First-principles data

## CuAu-I-type IrMn
SevenNet-l3i5 (machine-learned potential) results
volume: 13.0 Å³ per atom
experimental value: volume = 13.53 Å³/atom (diffraction)

## ordered In0.5Al0.5P0.5Sb0.5 (No. 25), 0.5 GPa
HSE06 results
calculated smallest direct gap: 0.897 eV

## Au2AgGa (I4/mmm), on the lattice of Pt2AgGa
HSE06 results
remark: without LO-TO splitting
highest zone-center phonon frequency: 205 cm⁻¹

## ordered YInSe2.5S0.5 (No. 8)
HSE06+D3(BJ) results
volume: 26.9 Å³ per atom

## BiLiS2 (No. 166), (0001)-plane biaxial strain: -1.5%
LDA results
volume: 19.8 Å³ per atom

## GaMgTaZn (No. 119)
SCAN results
density of states within about 0.2 eV of the Fermi level: 0.788 states/eV per atom
mean Fermi velocity: 3.248 10⁵ m/s

## Al4Cu (No. 166)
PET-OMat-S (machine-learned potential) results
lowest optical phonon at the zone centre (negative if imaginary): 79.76 cm⁻¹

## AgNi (No. 166)
PET-OMat-S (machine-learned potential) results
shear modulus (Hill average): 39.95 GPa
Young's modulus (Hill average): 108.3 GPa
elastic constant C11: 200.9 GPa
elastic constant C12: 103.1 GPa
elastic constant C13: 80.29 GPa
elastic constant C33: 197.6 GPa

## Ca2La2Rh (P4/mmm)
PBEsol results
elastic constant C33: 57.55 GPa
elastic constant C44: 13.60 GPa
Drude plasma energy (mean over directions): 2.949 eV
Drude plasma energy (in the basal plane): 3.026 eV
Drude plasma energy (along c): 2.791 eV
resistivity times mean free path, ρλ (mean over directions): 20.90 10⁻¹⁶ Ω m²

## AuO3Se (No. 11)
PBEsol results
mean distance from the Au site to its first shell of neighbours: 2.447 Å

## zinc-blende Si0.5Ge0.5
LDA results
bulk modulus: 84 GPa

## RhCo2Sn (P4/mmm)
r²SCAN results
density of states within about 0.2 eV of the Fermi level: 0.459 states/eV per atom
mean Fermi velocity: 3.795 10⁵ m/s
spin polarisation near the Fermi level: -47.50 %
largest spin moment on one atom: 1.812 μB

## NiS2 (No. 205), using the AgS2 cell parameters
HSEsol results
calculated band gap: 1.36 eV
experimental value: unstrained NiS2 (vaesite, Pa-3): band gap = 0.27 eV (300 K, approximate value)

## CaCoOS (Cmc21), +4.5% shear strain between [010] and [100]
r²SCAN results
mean distance to the nearest neighbour: 2.070 Å
shortest distance from Ca to its first shell of neighbours: 2.264 Å
longest distance from Ca to its first shell of neighbours: 2.283 Å

## AgAl2IS3 (No. 8)
mTASK results
mean electron effective mass: 0.34 electron masses

## BrCsHI (No. 6)
PBEsol results
lowest optical phonon at the zone centre (negative if imaginary): 26.37 cm⁻¹
mean electronic relative permittivity: 2.948
long-wavelength refractive index (mean over directions): 1.717

## zinc-blende MgSe, (001)-plane biaxial strain: +1.5%
PET-OMat-S (machine-learned potential) results
energy relative to the unstrained cell: 1.578 meV/atom
mean in-plane stress, positive in tension: 0.613 GPa

## cubic Cl2Sr
PBEsol+D3(BJ) results
lowest optical phonon at the zone centre (negative if imaginary): 154.2 cm⁻¹

## Al4Ti3W (No. 12)
r²SCAN results
electron-phonon coupling constant λ: 0.423
electrons' mean free path at 300 K: 5.663 nm

## ordered Sn0.5Ge0.5 (No. 44)
HSEsol results
volume: 27.9 Å³ per atom

## NiSn (No. 194), -0.75% [0001] uniaxial strain
WC results
remark: without LO-TO splitting
highest zone-center phonon frequency: 297 cm⁻¹

## Bi2Lu3O6Sb (No. 12)
PBEsol results
volume: 17.1 Å³ per atom

## Ga4PAs2Sb (I-4)
r²SCAN results
volume: 23.5 Å³ per atom

## Al3CuRu2 (No. 123)
r²SCAN results
remark: doubtful
electron-phonon coupling constant λ: 0.199

## AuHfZn2 (No. 71)
r²SCAN results
calculated band gap: 0.00 eV

## AuBa2 (No. 225)
PBEsol results
volume: 39.4 Å³ per atom

## As6Ga5In (No. 156), using the InGa5P6 cell parameters
PBEsol results
remark: without LO-TO splitting
highest zone-center phonon frequency: 311 cm⁻¹

## Cu4S4Zr (No. 121)
r2SCAN+D3(BJ) results
static dielectric constant: 9.7

## cubic BaMoO3, -3% [111] uniaxial strain
LDA results
calculated band gap: 0.00 eV

## Pt2S3Se3Ti (No. 8)
r2SCAN+D3(BJ) results
remark: doubtful
mean electron effective mass: 1.02 electron masses

## IrPd7 (No. 225)
PBEsol results
remark: doubtful
density of states within about 0.2 eV of the Fermi level: 1.706 states/eV per atom

## Ga4O7Sr (No. 15), -0.8% [001] uniaxial strain
MACE-MPA-0+D3(BJ) (machine-learned potential) results
lowest optical phonon at the zone centre (negative if imaginary): 67.00 cm⁻¹